| compound | space group | experimental value | functional | volume per atom [Å3/atom] |
|---|---|---|---|---|
| rhombohedral Li$_{7}$Sn | R$\bar{3}$m, no. 166 | - | PBE | 18.8 |
| orthorhombic LiBC$_{2}$O$_{6}$ | C222$_{1}$, no. 20 | - | r2SCAN | 10.6 |
| L10 CrPd | - | - | PBE | 14.4 |
| orthorhombic Ba$_{2}$Pd$_{2}$Ge | Fdd2, no. 43 | - | r2SCAN | 26.3 |
| tetragonal CsKYTaO$_{5}$ | P4/n, no. 85 | - | r2SCAN | 17.1 |
| orthorhombic BaLaCo$_{2}$O$_{5}$ | Pmma, no. 51 | - | r²SCAN+U | 13.6 |
| monoclinic RbAuBr$_{4}$ | P2$_{1}$/c, no. 14 | volume = 33.87 Å³/atom (diffraction) | r²SCAN+rVV10 | 32.6 |
| HfNi3 | Pm-3m | - | r2SCAN | 12.6 |
| rhombohedral Ba$_{3}$N$_{2}$ | R$\bar{3}$m, no. 166 | - | rev-vdW-DF2 | 28.7 |
| monoclinic Cd$_{3}$Cr$_{2}$O$_{6}$ | C2/m, no. 12 | - | r²SCAN+U | 12.4 |
| tetragonal Cs$_{2}$NiAs$_{2}$ | I4/mmm, no. 139 | - | r2SCAN | 37.5 |
| CdTe | P4/nmm | CdTe (F-43m): volume = 34.01 Å³/atom (diffraction) | PBE | 35.8 |